Simulation summary

We ran r²SCAN on Zn2WCu12 [C2/m] and found that its mass density is 9.793 g/cc, its mean nearest-neighbour distance is 2.516 Å, its lattice parameter a is 4.442 Å, its lattice constant b is 7.893 Å, its c-axis lattice parameter is 10.47 Å and its interaxial angle β in the conventional cell is 95.71 °.

We ran HSE on α-cristobalite GeO2 [P41212] and found that its mass density is 3.710 g/cc, its mean nearest-neighbour distance is 1.736 Å, its lattice parameter a is 5.097 Å, its c-axis lattice parameter is 7.211 Å and its mean Ge–neighbor distance (4 nearest neighbors) is 1.737 Å. In the lab, it shows a = 4.99, c = 7.06 Å (α-cristobalite type). In the lab, GeO2 (tetragonal, P42/mnm) shows a density of 6.239 g/cm³ (298 K).

We ran r2SCAN+D3(BJ) on BiSbAs2Se2 [C2/m] and found that its mass density is 6.508 g/cc, its mean nearest-neighbour distance is 2.609 Å, its lattice parameter a is 20.80 Å, its lattice constant b is 5.615 Å, its c-axis lattice parameter is 5.791 Å and its interaxial angle β in the conventional cell is 105.5 °.

When KRbSn2S2O [C2/m] is calculated with HSE, the mass density is 3.328 g/cc, the mean nearest-neighbour distance is 2.539 Å, the lattice parameter a is 10.78 Å, the lattice constant b is 7.593 Å, the c-axis lattice parameter is 6.383 Å and the interaxial angle β in the conventional cell is 122.4 °.

When iodide of Millon's base (Hg2NI) is calculated with HSE, the mass density is 7.905 g/cc, the mean nearest-neighbour distance is 2.423 Å, the lattice parameter a is 6.790 Å, the c-axis lattice parameter is 11.41 Å and the mean I–neighbor distance (6 nearest neighbors) is 3.428 Å. As measured, Hg2NI (P63/mmc) has a = 6.73, c = 11.45 Å (diffraction).

We ran r²SCAN on ZrMoGe [Pnma] and found that its mass density is 8.234 g/cc, its mean nearest-neighbour distance is 2.645 Å, its lattice parameter a is 7.035 Å, its lattice constant b is 3.570 Å, its c-axis lattice parameter is 8.344 Å and its mean Ge–neighbor distance (9 nearest neighbors) is 2.734 Å.

When Ca4AsP7 [Cm] is calculated with r²SCAN, the mass density is 3.034 g/cc, the mean nearest-neighbour distance is 2.503 Å, the lattice parameter a is 8.178 Å, the lattice constant b is 7.413 Å, the c-axis lattice parameter is 8.542 Å and the interaxial angle β in the conventional cell is 107.1 °.

When HgSiO3 [R-3c] is calculated with HSE, the mass density is 9.664 g/cc, the mean nearest-neighbour distance is 1.919 Å, the lattice parameter a is 5.106 Å, the c-axis lattice parameter is 12.63 Å and the mean Si–neighbor distance (6 nearest neighbors) is 1.836 Å.

We ran r²SCAN on Cd4PbSn3S8 [Pmm2] and found that its mass density is 5.786 g/cc, its mean nearest-neighbour distance is 2.759 Å, its lattice parameter a is 3.991 Å, its lattice constant b is 11.44 Å, its c-axis lattice parameter is 7.981 Å and its mean Pb–neighbor distance (6 nearest neighbors) is 2.944 Å.

When Rb2K2Ag2AsP [Pm] is calculated with HSE, the mass density is 3.797 g/cc, the mean nearest-neighbour distance is 2.961 Å, the mean P–neighbor distance (2 nearest neighbors) is 2.449 Å and the mean As–neighbor distance (2 nearest neighbors) is 2.548 Å.

When NiPt3TiSi3 [Cmm2] is calculated with r²SCAN, the mass density is 11.58 g/cc, the mean nearest-neighbour distance is 2.469 Å, the lattice parameter a is 5.525 Å, the lattice constant b is 7.764 Å, the c-axis lattice parameter is 5.189 Å and the mean Ni–neighbor distance (12 nearest neighbors) is 2.697 Å.

When YAsO4 [P6222] is calculated with HSE, the mass density is 2.764 g/cc, the mean nearest-neighbour distance is 1.751 Å, the lattice parameter a is 5.967 Å, the c-axis lattice parameter is 13.32 Å and the mean As–neighbor distance (4 nearest neighbors) is 1.680 Å. As measured, YAsO4 (chernovite (zircon type), I41/amd) has a density of 4.85 g/cm³.

We ran HSE on MgTiNi2Bi2 [I-42d] and found that its mass density is 8.976 g/cc, its mean nearest-neighbour distance is 2.596 Å, its lattice parameter a is 6.072 Å, its c-axis lattice parameter is 12.19 Å and its mean Ti–neighbor distance (4 nearest neighbors) is 2.563 Å.

When Sr4Li3AgTe4F4 [I-42m] is calculated with HSE, the mass density is 4.951 g/cc, the mean nearest-neighbour distance is 2.642 Å, the lattice parameter a is 6.110 Å, the c-axis lattice parameter is 19.15 Å, the mean Li–neighbor distance (8 nearest neighbors) is 2.915 Å and the mean Ag–neighbor distance (8 nearest neighbors) is 2.946 Å.

We ran r2SCAN+D3(BJ) on W4S4TeSe3 [Cm] and found that its mass density is 8.582 g/cc, its mean nearest-neighbour distance is 2.485 Å, its lattice parameter a is 26.49 Å, its lattice constant b is 3.257 Å, its c-axis lattice parameter is 5.635 Å and its interaxial angle β in the conventional cell is 102.2 °.

When Fe3In4 [C2/m] is calculated with GGA-PBEsol, the mass density is 8.724 g/cc, the mean nearest-neighbour distance is 2.615 Å, the lattice parameter a is 10.46 Å, the lattice constant b is 8.356 Å, the c-axis lattice parameter is 8.406 Å and the interaxial angle β in the conventional cell is 103.0 °.

When Ag2Au6Al [Immm] is calculated with r²SCAN, the mass density is 15.33 g/cc, the mean nearest-neighbour distance is 2.841 Å, the lattice parameter a is 4.000 Å, the lattice constant b is 8.745 Å, the c-axis lattice parameter is 8.821 Å and the mean Ag–neighbor distance (12 nearest neighbors) is 2.906 Å.

When OsRu8As6 [R-3] is calculated with r²SCAN, the mass density is 10.49 g/cc, the mean nearest-neighbour distance is 2.421 Å, the lattice parameter a is 6.866 Å, the c-axis lattice parameter is 16.85 Å, the mean Ru–neighbor distance (4 nearest neighbors) is 2.450 Å and the mean Os–neighbor distance (4 nearest neighbors) is 2.613 Å.

We ran r²SCAN on ZnCd3Ge2Pb2As8 [C2] and found that its mass density is 6.043 g/cc, its mean nearest-neighbour distance is 2.522 Å, its lattice parameter a is 8.459 Å, its lattice constant b is 11.98 Å, its c-axis lattice parameter is 8.466 Å and its interaxial angle β in the conventional cell is 90.01 °.

When NbW3Pt2Al6 [R3m] is calculated with r²SCAN, the mass density is 11.13 g/cc, the mean nearest-neighbour distance is 2.560 Å, the lattice parameter a is 5.108 Å, the c-axis lattice parameter is 23.69 Å, the mean W–neighbor distance (16 nearest neighbors) is 2.973 Å and the mean Nb–neighbor distance (16 nearest neighbors) is 2.987 Å.

We ran r2SCAN+D3(BJ) on SnPt2STe5 [Cm] and found that its mass density is 8.340 g/cc, its mean nearest-neighbour distance is 2.642 Å, its lattice parameter a is 20.70 Å, its lattice constant b is 3.999 Å, its c-axis lattice parameter is 5.671 Å and its interaxial angle β in the conventional cell is 90.27 °.

When Mn4BrClI10 [Imm2] is calculated with r2SCAN+rVV10, the mass density is 4.984 g/cc, the mean nearest-neighbour distance is 2.667 Å, the lattice parameter a is 11.98 Å, the lattice constant b is 13.18 Å, the c-axis lattice parameter is 6.768 Å and the mean Cl–neighbor distance (2 nearest neighbors) is 2.418 Å.

When U4N4I3Cl [I4mm] is calculated with GGA-PBEsol, the mass density is 8.708 g/cc, the mean nearest-neighbour distance is 2.567 Å, the lattice parameter a is 5.393 Å, the c-axis lattice parameter is 18.68 Å, the mean Cl–neighbor distance (13 nearest neighbors) is 3.425 Å and the mean I–neighbor distance (13 nearest neighbors) is 3.631 Å.

When Pd4Co3NiGe4 [I-42m] is calculated with r²SCAN, the mass density is 9.758 g/cc, the mean nearest-neighbour distance is 2.391 Å, the lattice parameter a is 5.070 Å, the c-axis lattice parameter is 12.60 Å, the mean Ni–neighbor distance (8 nearest neighbors) is 2.439 Å and the mean Co–neighbor distance (8 nearest neighbors) is 2.447 Å.